low-temperature V3O5: theory against experiment

### Volume
| source | value | notes |
|---|---|---|
| r2SCANh | 10.19 Å³/atom | calculated |
| r2SCAN+U+rVV10 | 10.23 Å³/atom | calculated |
| r2SCAN+U | 10.3 Å³/atom | calculated |
| HSE06 | 10.22 Å³/atom | calculated |
| experiment | 10.24 Å³/atom | diffraction |